Simulation summary

LDA gives TiW3 [P2/m] (+1.5% uniaxial strain along [001]) a V/N of 15.3 Å³ per atom. PET-OMat-S (machine-learned potential) predicts that WP [P-6m2] has a V/N of 14.6 Å³ per atom. As measured, WP (Pnma) has a volume of 14.39 Å³/atom (diffraction). PBE+D3 gives Mg₂AsCl [R3m] a V/N of 26.0 Å³ per atom. PBEsol gives SnSi4C5 [Imm2] (+1% biaxial strain in the (001) plane) a V/N of 11.4 Å³ per atom. PBE predicts that NbCrPbSrO₆ [F-43m] (biaxial ε∥ = -0.75%, (001) plane) has a V/N of 12.5 Å³ per atom. r2SCAN predicts that TaTiSi₂ [P-6m2] has a V/N of 15.3 Å³ per atom. PBEsol gives TaHfC₂ [R-3m] a V/N of 11.5 Å³ per atom. SevenNet-l3i5 (machine-learned potential) gives AlLuSc₂O₆ [R3] a V/N of 11.4 Å³ per atom. PBEsol gives KCsCl₂ [Cmcm] a V/N of 34.6 Å³ per atom. PBE predicts that NbRuO₄ [P2₁/c] has a V/N of 11.1 Å³ per atom. PBE+U gives SrCr3Mn4O12 [Im-3] a V/N of 10.7 Å³ per atom. LAK gives AuHfGe [P-62m] (at a pressure of 2 GPa) a V/N of 18.3 Å³ per atom. GFN1-xTB (tight binding) gives BAs (boron monoarsenide) [P6₃/mmc] a V/N of 17.1 Å³ per atom. Experiment gives BAs (F-43m) a volume of 13.63 Å³/atom (diffraction). PBEsol gives layered TiLiO₂ a V/N of 8.9 Å³ per atom. PBE gives CuHgSTe [P-4m2] a V/N of 25.8 Å³ per atom. SevenNet-l3i5 (machine-learned potential) gives FeMn2Ni [P4/mmm] (remark: not the ground state; doubtful: it relaxed to a cell whose proportions differ from the given one's by over 8%) a V/N of 10.8 Å³ per atom. PBEsol predicts that InSc₂YN₄ [Cccm] has a V/N of 12.3 Å³ per atom. PET-OMat-S (machine-learned potential) gives Cu3Au-type Pb₃Na a V/N of 30.3 Å³ per atom. In experiments on it, the volume is 28.93 Å³/atom (diffraction). LDA predicts that Al₂PAs [P3m1] (+1% uniaxial deformation along [11-20]) has a V/N of 21.2 Å³ per atom. MACE-MPA-0 (machine-learned potential) gives SrCaScIrO6 [F-43m] a V/N of 12.9 Å³ per atom. r2SCAN gives PbZrO₃ (lead zirconium oxide) [P4mm] a V/N of 14.6 Å³ per atom. Experimentally, PbZrO3 (Pbam) has a volume of 14.27 Å³/atom (100 K, diffraction). LDA predicts that Ir2Au2Ga3Al3 [Pm] has a V/N of 16.1 Å³ per atom. PET-OMat-S (machine-learned potential) predicts that K4PbP2 [R-3m] has a V/N of 39.2 Å³ per atom. PBEsol gives Si2CSn [Pmm2] (at 5 GPa) a V/N of 16.5 Å³ per atom. PBEsol gives Cs2SnI6 [Fm-3m] a V/N of 42.9 Å³ per atom. Experiment gives it a volume of 43.67 Å³/atom (293 K, diffraction). r2SCAN+D3(BJ) predicts that Bi₂Sb₄Te₉ [P-3m1] (biaxial ε∥ = -4.5%, (0001) plane) has a V/N of 32.0 Å³ per atom. PET-OMat-S (machine-learned potential) predicts that BaHfPCl [R3m] has a V/N of 25.4 Å³ per atom. PBE gives SrSnN2 [P4/nmm] a V/N of 17.1 Å³ per atom. MACE-MPA-0 (machine-learned potential) predicts that InAuTe₂ [P3m1] has a V/N of 36.0 Å³ per atom. PBE predicts that WC-type niobium mononitride [P-6m2] has a V/N of 11.1 Å³ per atom. Experimentally, it has a volume of 10.44 Å³/atom (diffraction). PBE predicts that In₄PAs₂Sb [Amm2] has a V/N of 30.5 Å³ per atom. PBE+D3(BJ) predicts that CuAgBr₂ [P-4m2] has a V/N of 23.5 Å³ per atom.